Simulation summary

Task: estimate the vdW-DF3-opt2 result for hematite (ferric oxide).
Answer: lattice constant a 4.961 Å and lattice constant c 13.714 Å
Experiment gives it a = 5.034, c = 13.744 Å (powder XRD).

Q: What does r2SCAN+D3 give for NaB15 (space group Imma)?
A: The lattice constant a is 5.816 Å, the lattice constant b is 10.230 Å and the lattice constant c is 8.392 Å.
Experiment gives it a = 5.847, b = 10.298, c = 8.415 Å (diffraction, on the paper's own axes).

Q: What does r2SCAN give for EuB6 (space group Pm-3m)?
A: The lattice constant a is 4.151 Å.
As measured, EuB6 (Pm-3m) has a = 4.19 Å (diffraction).

Q: What does optB86b-vdW give for tetragonal cadmium phosphide?
A: The lattice constant a is 8.782 Å and the lattice constant c is 12.326 Å.
Experiment gives it a = 8.76, c = 12.31 Å (tetragonal).

Q: What does HSE06 give for cubic MnV$_2$O$_4$?
A: The lattice constant a is 8.509 Å.
When MnV2O4 (Fd-3m) is measured, a = 8.522 Å (cubic spinel, 298 K).

Task: estimate the rev-vdW-DF2 result for berthierite (FeSb$_2$S$_4$).
Answer: lattice constant a 11.199 Å, lattice constant b 3.630 Å and lattice constant c 13.596 Å
Experiment gives FeSb2S4 (Pnma) a = 11.423, b = 3.765, c = 14.174 Å (diffraction, on the paper's own axes).

Task: estimate the revPBE+D3 result for tetragonal Mn-Ni compound MnNi (space group P4/mmm).
Answer: lattice constant a 2.516 Å and lattice constant c 3.549 Å
Experiment gives it a = 2.6, c = 3.55 Å (L1_0, small primitive tetragonal cell).

Q: What does SCAN give for tetragonal I4 S1 Tl6 (space group P4/mnc)?
A: The lattice constant a is 9.273 Å and the lattice constant c is 9.716 Å.
In experiments on it, a = 9.176, c = 9.588 Å (293 K, diffraction).

Q: What does r2SCAN+D3 give for orthorhombic BaV$_2$O$_6$·H$_2$O (space group P2$_1$2$_1$2$_1$)?
A: The lattice constant a is 7.355 Å, the lattice constant b is 8.982 Å and the lattice constant c is 9.605 Å.

Q: What does PBEsol give for monoclinic NiP2 (space group C2/c)?
A: The lattice constant a is 6.339 Å, the lattice constant b is 5.566 Å and the cell angle β is 119.70 degrees.
Measurements on it find a = 6.374, b = 5.616, c = 5.629 Å (single crystal, 100 K, single-crystal X-ray diffraction, on the paper's own axes).

Q: What does r2SCAN+D4 give for DyFeO3 (space group Pnma)?
A: The lattice constant a is 5.589 Å, the lattice constant b is 7.570 Å and the lattice constant c is 5.244 Å.
In the lab, DyFeO3 (Pnma) shows a = 5.304, b = 5.598, c = 7.624 Å (orthorhombic perovskite, powder, 300 K, Pbnm setting, x-ray diffraction, on the paper's own axes).

Q: What does r2SCAN give for β-gallium(III) selenide?
A: The lattice constant a is 6.722 Å, the lattice constant b is 11.812 Å, the lattice constant c is 6.687 Å and the cell angle β is 108.59 degrees.
Measurements on it find a = 6.661, b = 11.652, c = 6.649 Å (X-ray powder diffraction, on the paper's own axes).

Task: estimate the r2SCAN result for rock-salt LaN (space group Fm-3m).
Answer: lattice constant a 5.305 Å
As measured, it has a = 5.299 Å (powder X-ray diffraction).

Q: What does PBEsol give for ErPO4 (space group I41/amd)?
A: The lattice constant a is 6.830 Å and the lattice constant c is 5.954 Å.
In the lab, it shows a = 6.863, c = 6.007 Å (zircon).

Q: What does PBE give for rhombohedral PdCrO$_2$ (palladium chromium oxide) (space group R-3m)?
A: The lattice constant a is 2.928 Å and the lattice constant c is 18.332 Å.
Measurements on it find a = 2.923, c = 18.093 Å (delafossite, 300 K, hexagonal setting, synchrotron X-ray powder diffraction).

Q: What does r2SCAN give for 211 MAX phase Ta$_2$AlC?
A: The lattice constant a is 3.075 Å and the lattice constant c is 13.932 Å.
In experiments on it, a = 3.07, c = 13.8 Å (MAX phase).

Q: What does revTPSS give for CeAl2 (space group Fd-3m)?
A: The lattice constant a is 7.891 Å.
In the lab, it shows a = 8.06 Å (C15 (Cu2Mg type), diffraction).

Q: What does MS2 give for monoclinic Y$_2$Mo$_4$O$_{15}$ (yttrium molybdenum oxide) (space group P2$_1$/c)?
A: The lattice constant a is 6.815 Å, the lattice constant b is 9.600 Å, the lattice constant c is 10.617 Å and the cell angle β is 105.15 degrees.
Experiment gives it a = 6.811, b = 9.583, c = 10.512 Å (monoclinic, single crystal, 293 K, single-crystal X-ray diffraction, on the paper's own axes).

Q: What does LAK give for D024 ZrPd3 (space group P63/mmc)?
A: The lattice constant a is 5.759 Å and the lattice constant c is 9.470 Å.
As measured, ZrPd3 (P63/mmc) has a = 5.623, c = 9.254 Å (TiNi3 type).

Q: What does LAK give for P-phase sodium niobate (space group Pbcm)?
A: The lattice constant a is 5.533 Å, the lattice constant b is 5.643 Å and the lattice constant c is 15.428 Å.
In the lab, it shows a = 3.915 Å (perovskite, on the paper's own axes).

Q: What does revPBE+D3 give for Cs (space group Fm-3m)?
A: The lattice constant a is 7.800 Å.

Task: estimate the r2SCAN0 result for K2NiF4-type distrontium ruthenate.
Answer: lattice constant a 3.865 Å and lattice constant c 12.661 Å
Experimentally, it has a = 3.872, c = 12.735 Å (300 K, neutron powder diffraction).

Q: What does optB88-vdW give for orthorhombic Mn$_3$B$_4$ (manganese boride) (space group Immm)?
A: The lattice constant a is 2.950 Å, the lattice constant b is 3.000 Å and the lattice constant c is 12.637 Å.
As measured, Mn3B4 (Immm) has a = 2.96, b = 3.032, c = 12.86 Å (diffraction, on the paper's own axes).

Q: What does PBE give for trigonal Bi2 Cl3 Cs3 I6 (space group P-3m1)?
A: The lattice constant a is 8.433 Å and the lattice constant c is 10.333 Å.
When it is measured, a = 8.244, c = 10.034 Å (trigonal layered <111> halide perovskite, 300 K, synchrotron powder XRD refinement).

Task: estimate the LDA result for cubic Laves phase ZrMo$_2$.
Answer: lattice constant a 7.484 Å
In the lab, ZrMo2 (Fd-3m) shows a = 7.588 Å (C15).

Task: estimate the PBE0 result for perovskite praseodymium scandate.
Answer: lattice constant a 5.805 Å, lattice constant b 8.041 Å and lattice constant c 5.608 Å
In experiments on PrScO3 (Pnma), a = 5.78, b = 8.025, c = 5.608 Å (298 K, diffraction, on the paper's own axes).

Task: estimate the revPBE result for monoclinic aluminum bromide (space group P2$_1$/c) (remark: it relaxed far from the starting structure).
Answer: lattice constant a 8.697 Å, lattice constant b 10.453 Å, lattice constant c 12.072 Å and cell angle β 97.92 degrees

Task: estimate the revTPSS result for rhombohedral tetracesium lead hexabromide.
Answer: lattice constant a 13.939 Å and lattice constant c 17.480 Å
In the lab, it shows a = 13.719, c = 17.308 Å (trigonal zero-dimensional halide, powder, 298 K, hexagonal setting, synchrotron XRD).

Q: What does r2SCAN+rVV10 give for CdIn2S4 (space group Fd-3m)?
A: The lattice constant a is 10.872 Å.
Experimentally, it has a = 10.854 Å (powder X-ray diffraction).

Task: estimate the r2SCAN result for CsCl-type YCu.
Answer: lattice constant a 3.464 Å
When it is measured, a = 3.477 Å (CsCl type).

Task: estimate the r2SCAN result for AgAlTe2 (space group I-42d).
Answer: lattice constant a 6.388 Å and lattice constant c 12.082 Å
As measured, AgAlTe2 (I-42d) has a = 6.296, c = 11.83 Å (diffraction).

Task: estimate the PBEsol result for monoclinic Bi1 P2 S7 Tl2 (space group C2/c).
Answer: lattice constant a 23.011 Å, lattice constant b 6.627 Å, lattice constant c 18.474 Å and cell angle β 120.61 degrees